First-principles data

formula; symmetry; case; functional; volume [Å³ per atom]; measured
AlN; Fm-3m; -; SevenNet-0+D3(BJ) (machine-learned potential); 8.2; AlN (P63mc): volume 10.43 Å³/atom (diffraction)
TaSiC2; P3m1; P3m1 order with 12% unlike pairs; DFT (PBEsol); 12.1; -
YSc2N3; C2/m; +0.75% [010] uniaxial strain; PET-OMat-S (machine-learned potential); 12.7; -
zinc-blende GaN; F-43m; +1.5% [111] uniaxial strain; GFN1-xTB (tight binding); 13.0; unstrained GaN (P63mc): volume 11.52 Å³/atom (diffraction)
corundum-type Ti2O3; -; -; DFT (PBE); 10.5; volume 10.53 Å³/atom (diffraction)
AgAlO2; R-3m; -; DFT (PBE); 10.8; AgAlO2 (P63/mmc): volume 11.09 Å³/atom (diffraction)
InN; P-6m2; -; DFT (PBEsol); 13.1; InN (P63mc): volume 15.39 Å³/atom (diffraction)
AlZn; P4/mmm; -; PET-MAD-S 1.6 (machine-learned potential); 15.7; -
rock-salt LiCl; Fm-3m; -; PET-OMAD-S (machine-learned potential); 16.2; volume 17.00 Å³/atom (diffraction)
Si7C3Ge4; R3m; -; PET-MAD-S 1.6 (machine-learned potential); 16.1; -
Al3Ga2N3Sb2; R3m; -; DFT-LDA; 16.2; -
IrCo7; P-6m2; -1.5% biaxial strain parallel to (0001); PET-OMat-S (machine-learned potential); 11.2; -
MnZnO2; P3m1; -; rigid-ion Morse (force field); 12.7; -
WMo; Cmme; -; DFT (PBE); 16.0; -
CoNi4Si10; R-3m; +1.2% biaxial strain parallel to (0001); PET-OMat-S (machine-learned potential); 13.3; -
NaCl-type LaP; -; -; DFT (PBEsol); 26.8; volume 27.34 Å³/atom (diffraction)